First-principles data

Crystal & Space group & System & Theory & Remark & Result & expt. \\
\hline
ScTiPd6 & P4/mmm & +2% biaxial strain in the (001) plane, other dimensions held & OFR2 & - & energy relative to the unstrained cell 13.61 meV/atom; mean in-plane stress, positive in tension 7.044 GPa & - \\
RuGe2 & Cmce & - & r²SCAN & - & volume 16.1 Å³ per atom & - \\
Ir2PtMn & Pmmm & - & r²SCAN & - & density of states within about 0.4 eV of the Fermi level 0.917 states/eV per atom; largest spin moment on one atom 3.612 μB & - \\
TiAlV2Pd12 & I4/mmm & - & PBEsol & - & magnetic moment 0.10 μB per atom & - \\
Na2MoF6 & P-31m & +0.75% biaxial strain in the (10-10) plane & r²SCAN & - & magnetic moment 0.22 μB per atom & - \\
V2ReS6 & Cm & - & rev-vdW-DF2 & - & density of states within about 0.2 eV of the Fermi level 0.436 states/eV per atom & - \\
C4H10N2O4 & P2_12_12_1 & -1.5% biaxial strain in the (001) plane & r2SCAN+D3(BJ) & - & hole mass (harmonic mean over directions) 4.068 m_e & - \\
MgHg3Se2Te2 & Cmm2 & - & PET-MAD-S 1.6 (machine-learned potential) & - & formation energy -0.48 eV per atom & - \\
K4CuAgSbBi & Cm & +1% uniaxial strain along [001] & PBEsol & - & electron effective mass 0.26 electron masses & - \\
AgZn2GaO4 & C2 & - & HSE06 & - & reflectance at 589 nm 12.03 %; refractive index at 589 nm 2.025; extinction coefficient at 589 nm 0.238; refractive index at 193 nm 1.987; extinction coefficient at 193 nm 0.428 & - \\
CaNaAuGeS4 & C2 & - & PET-OMAD-S+D3(BJ) (machine-learned potential) & - & volume 21.5 Å³ per atom & - \\
CsH & Pm-3m & +1% biaxial strain in the (111) plane & PET-OMAD-S (machine-learned potential) & - & volume 26.3 Å³ per atom & unstrained CsH (Fm-3m): volume 32.40 Å³/atom (diffraction) \\
Ir3Co4 & Immm & - & LDA & - & computed band gap 0.00 eV & - \\
Mg3Cd2ZnTe6 & P-4m2 & +0.5% uniaxial strain along [001] & HSE12s & - & computed band gap 2.39 eV & - \\
TaNb5C6 & R32 & - & r²SCAN & doubtful: the cells may differ in a second way, such as a distortion that only some of them made, so their differences needn't come from the stated change & formation energy -0.59 eV per atom & - \\
WPd4Ag & Pmmm & - & r²SCAN & - & volume 15.3 Å³ per atom & - \\
FeTiAs & P-62m & - & PBEsol & - & density 7.021 g/cm³; mean distance to the nearest neighbour 2.512 Å; lattice constant a 6.829 Å; lattice constant c 3.138 Å; mean distance from the Ti site to its 12 nearest neighbours 2.753 Å & - \\
RbAlAsH & P6_3mc & - & LDA & - & computed smallest direct gap 2.109 eV & - \\
MgTi2O4 & Fd-3m & -2.4% uniaxial strain along [111] & GFN1-xTB (tight binding) & - & volume 9.1 Å³ per atom & - \\
Ta6NiPt & Pm-3 & - & r2SCAN+rVV10 & - & density of states within about 0.2 eV of the Fermi level 0.951 states/eV per atom & - \\
C22H18B2 & P2_1/c & at 8 GPa & r2SCAN+D4 & - & volume 7.0 Å³ per atom & C22H18B2 (P21/c) at ambient pressure: volume 9.31 Å³/atom (108 K, diffraction) \\
Ti2TaAl & P4/mmm & - & r²SCAN & - & bulk modulus 132 GPa & - \\
Zr3SSe3Te2 & Cm & - & MACE-MPA-0 (machine-learned potential) & doubtful: it includes the strain energy of another functional's geometry & formation energy -1.21 eV per atom & - \\
ordered Sn0.5Si0.125Ge0.375 & R3m & - & LDA & - & density of states within about 0.2 eV of the Fermi level 0.118 states/eV per atom & - \\
TmZnAl & P63/mmc & - & optPBE-vdW & - & density of states within about 0.2 eV of the Fermi level 2.854 states/eV per atom; spin polarisation near the Fermi level -82.41 %; largest spin moment on one atom 1.330 μB & - \\
Ni3Mg & I4/mmm & on the lattice of Pd3Mg & TM & - & magnetic moment 0.40 μB per atom & - \\
FePdSb & P4/nmm & spins up-up-down-down & PBEsol & - & magnetic moment 0.00 μB per atom & - \\
Ta5WCo4 & P4/mmm & - & GAM & - & formation energy 0.05 eV per atom & - \\
CoCd2 & Fddd & - & vdW-DF2 & doubtful: it includes the strain energy of another functional's geometry & formation energy 0.31 eV per atom & - \\
Cd5ZnSSe5 & P3m1 & -3% biaxial strain in the (0001) plane & Stillinger-Weber (force field) & - & energy relative to the unstrained cell 19.17 meV/atom; mean in-plane stress, positive in tension -4.013 GPa & - \\
L10 FeNi & P4/mmm & +1.2% uniaxial strain along [001] & r2SCAN-L & - & volume 11.2 Å³ per atom & unstrained FeNi (P4/mmm): volume 11.49 Å³/atom (diffraction) \\
UHg2 & P6/mmm & +3.6% biaxial strain in the (0001) plane & PBEsol+SOC & - & magnetic moment 1.03 μB per atom & - \\